Crystal & Symmetry & System & Theory & Remark & Result & experimental value \\
\hline
monoclinic GeP & C2/m & - & LAK & doubtful: it includes the strain energy of another functional's geometry & formation energy 0.0 eV per atom & formation enthalpy -0.11 eV/atom (298.15 K) \\
TaSi5Ge6 & P-4m2 & at 4 GPa & PBEsol & - & volume 21 Å³ per atom & - \\
InAl$_{5}$N$_{5}$As & P3m1 & - & LDA & doubtful: it includes the strain energy of another functional's geometry & formation energy -1.2 eV per atom & - \\
monoclinic cobalt diantimonide & P2$_{1}$/c & uniaxial strain ε = +1% along [100] & PBE & - & longest distance from Co to its first shell of neighbours 2.608 Å; mean transverse strain -0.258 % & - \\
Pt$_{2}$NiCu$_{3}$ & Cm & under biaxial strain of -3% in the (001) plane & LDA & doubtful: the average over energy may be far from the value at the Fermi level itself, and can even change the other way & density of states within about 0.2 eV of the Fermi level 0.696 states/eV per atom & - \\
C36 NbCo$_{2}$ & P6$_{3}$/mmc & at 20 GPa & PET-OMat-S (machine-learned potential) & - & volume 12 Å³ per atom & NbCo2 (Fd-3m) at ambient pressure: volume 12.95 Å³/atom (diffraction) \\
Hf$_{2}$WSiO$_{8}$ & I-4m2 & - & r2SCAN & - & density 8.244 g/cm³; mean distance to the nearest neighbour 1.818 Å; lattice constant a 6.637 Å; lattice constant c 6.374 Å; mean distance from the W site to its 4 nearest neighbours 1.872 Å & - \\
CdHg$_{3}$Zn$_{2}$S$_{6}$ & P3m1 & - & SevenNet-l3i5 (machine-learned potential) & without LO-TO splitting & highest zone-center phonon 304 cm⁻¹ & - \\
W2MoC3Si3 & I4mm & - & r2SCAN & - & volume 11 Å³ per atom & - \\
WZrS$_{4}$ & - & two-dimensional (2D) nanosheet, same cell size and shape as WMoS$_{4}$ & MS2 & - & theoretical band gap 0.0 eV & - \\
C11b HfPd$_{2}$ & - & under biaxial strain of +2.4% in the (001) plane & r2SCAN & - & lowest optical phonon at the zone centre (negative if imaginary) 121.9 cm⁻¹ & - \\
K$_{3}$NaCuCl$_{6}$ & R-3m & - & PBEsol & - & density of states within about 0.4 eV of the Fermi level 0.289 states/eV per atom; largest spin moment on one atom 0.506 μB & - \\
HfSnO4 & P21/m & - & rev-vdW-DF2 & doubtful & hole mass (harmonic mean over directions) 2.119 m_e & - \\
mercuric sulfide (HgS) & P6$_{3}$mc & - & SevenNet-l3i5+D3(BJ) (machine-learned potential) & - & volume 26 Å³ per atom & HgS (F-43m): volume 25.05 Å³/atom (diffraction) \\
K$_{2}$Bi$_{2}$Co$_{2}$O$_{7}$ & C2/m & - & PBE+U & - & magnetic moment 0.0 μB per atom & - \\
Cd$_{2}$AsCl & P3m1 & uniaxial strain ε = -1% along [0001] & PBEsol & - & energy relative to the unstrained cell 0.382 meV/atom; uniaxial stress, positive in tension -0.257 GPa & - \\
rutile iridium dioxide & - & uniaxial strain ε = -1% along [110] & r2SCAN & without LO-TO splitting & highest zone-center phonon 774 cm⁻¹ & unstrained IrO2 (rutile, P42/mnm): highest zone-centre phonon 752 cm⁻¹ (A1g, highest of Raman-active modes only, Raman scattering) \\
TiSn$_{2}$PtS$_{8}$ & P2/m & uniaxial strain ε = -1.5% along [100] & optB88-vdW & - & theoretical band gap 0.0 eV & - \\
Sn$_{4}$As$_{3}$ & R-3m & +3.6% uniaxial deformation along [1-100], cell otherwise fixed & optB88-vdW & - & energy relative to the unstrained cell 9.034 meV/atom; uniaxial stress, positive in tension 2.665 GPa & - \\
tantalum(IV) sulfide (TaS$_{2}$) & - & two-dimensional (2D) nanosheet, +2% in-plane biaxial strain & r2SCAN & without LO-TO splitting & highest zone-center phonon 393 cm⁻¹ & - \\
Ba2PbGeF12 & C2/m & - & PBEsol & - & electron effective mass 1.23 electron masses & - \\
α-lead monoxide & P4/nmm & under biaxial strain of -1.5% in the (001) plane & rev-vdW-DF2 & without LO-TO splitting & highest zone-center phonon 418 cm⁻¹ & - \\
CaBi$_{2}$Pb & P4/mmm & - & PET-OMat-S (machine-learned potential) & - & lowest optical phonon at the zone centre (negative if imaginary) 47.19 cm⁻¹ & - \\
Ga$_{4}$Se$_{3}$S & P3m1 & under biaxial strain of -2% in the (0001) plane & HSEsol & - & theoretical smallest direct gap 2.196 eV & - \\
Y$_{2}$FeSbO$_{7}$ & Imma & - & r2SCAN & - & largest spin moment on one atom 4.130 μB & - \\
trigonal Hf₃ReS₄Se₄ & P3m1, trigonal & at 4 GPa & LDA & - & density of states within about 0.4 eV of the Fermi level 0.363 states/eV per atom; largest spin moment on one atom 0.000 μB & - \\
Mo$_{3}$SnS$_{8}$ & Pmm2 & - & PBE+D3(BJ) & - & volume 19 Å³ per atom & - \\
Ti$_{3}$MoSi$_{8}$ & C222 & under biaxial strain of +1% in the (001) plane & PBEsol & - & volume 14 Å³ per atom & - \\
In$_{4}$AlGaSe$_{3}$S$_{3}$ & Cm & at 1.5 GPa & r2SCAN & - & electron effective mass 0.32 electron masses & - \\
Hf2Nb2C3N & R3m & - & LDA & - & volume 11 Å³ per atom & - \\
HfSeTe & - & two-dimensional (2D) nanosheet, -1% in-plane biaxial strain & PBE & - & density of states within about 0.2 eV of the Fermi level 0.216 states/eV per atom; energy relative to the unstrained cell 2.181 meV/atom; mean in-plane stress, positive in tension -0.638 N/m & - \\
MoSeTe & P-6m2 & - & LDA & - & formation energy -0.5 eV per atom & - \\